{"formula": "HfFe6Ge6", "sg": "P6/mmm", "case": "-0.8% biaxial strain in the (10-10) plane", "xc": "AM05", "density of states within about 0.4 eV of the Fermi level [states/eV per atom]": 1.009, "spin polarisation near the Fermi level [%]": -40.28, "largest spin moment on one atom [μB]": 1.317, "measured": "unstrained HfFe6Ge6 (P6/mmm): ordered moment = 1.9 μB (for Fe, powder neutron diffraction at low temperature)"}
{"formula": "La4Ni8AgPdSb6", "sg": "I-42m", "xc": "DFT-PBEsol", "density of states within about 0.4 eV of the Fermi level [states/eV per atom]": 0.615}
{"formula": "Co6NiGe2Si2", "sg": "P3m1", "xc": "mBEEF", "density of states within about 0.4 eV of the Fermi level [states/eV per atom]": 0.570, "spin polarisation near the Fermi level [%]": -24.70, "largest spin moment on one atom [μB]": 1.871}
{"formula": "Sc2W2BC2", "sg": "P1", "xc": "vdW-DF-cx", "density of states within about 0.4 eV of the Fermi level [states/eV per atom]": 0.433}
{"formula": "In2Al4N3As3", "sg": "P3m1", "case": "+3% shear strain between [0001] and [1-100]", "xc": "WC", "density of states within about 0.4 eV of the Fermi level [states/eV per atom]": 0.096}
{"formula": "tetragonal Pt₄Cd₂InGa", "sg": "P4/mmm, no. 123", "xc": "DFT (r2SCAN)", "density of states within about 0.4 eV of the Fermi level [states/eV per atom]": 0.306}
{"formula": "monoclinic Mo₂As₂P", "sg": "Cm, no. 8", "xc": "DFT (r2SCAN)", "density of states within about 0.4 eV of the Fermi level [states/eV per atom]": 0.257, "energy relative to the Imm2 order with 30% unlike pairs [meV/atom]": -25.61}
{"formula": "monoclinic Pd₂Ge₂TeSe", "sg": "P2₁, no. 4", "xc": "r2SCAN+rVV10", "density of states within about 0.4 eV of the Fermi level [states/eV per atom]": 0.260}
{"formula": "tetragonal LaMnSiN", "sg": "P4/nmm, no. 129", "case": "spin-unpolarized", "xc": "hybrid DFT (HSE06)", "density of states within about 0.4 eV of the Fermi level [states/eV per atom]": 0.345}
{"formula": "trigonal GePb₈C₃", "sg": "P3m1, no. 156", "case": "(0001) plane strained biaxially by +1%, remaining dimensions unchanged", "xc": "hybrid DFT (HSE06)", "density of states within about 0.4 eV of the Fermi level [states/eV per atom]": 0.333}
{"formula": "FeMn3Ni3", "sg": "P1", "xc": "DFT (r2SCAN)", "density of states within about 0.4 eV of the Fermi level [states/eV per atom]": 0.956, "largest spin moment on one atom [μB]": 3.325}
{"formula": "WSnSSe2Te", "sg": "P3m1", "xc": "r2SCAN+rVV10", "density of states within about 0.4 eV of the Fermi level [states/eV per atom]": 0.182}